Simulation summary

| formula | space group | theory | remark | bulk modulus B [GPa] | lab value |
|---|---|---|---|---|---|
| Sr₂SnMnO₆ | #123 | PET-OMat-S (machine-learned potential) | not the ground state | 134 | - |
| TaTi3C4 | P-43m | GFN1-xTB (tight binding) | - | 186 | - |
| ordered Ba₀.₂₅Sr₀.₇₅ | #225 | PBE+SOC | - | 11 | - |
| delta′-NbN | P63/mmc | PET-OMat-S (machine-learned potential) | - | 299 | NbN (hexagonal epsilon-NbN, P63/mmc): bulk modulus = 360 GPa (powder, synchrotron XRD in diamond-anvil cell) |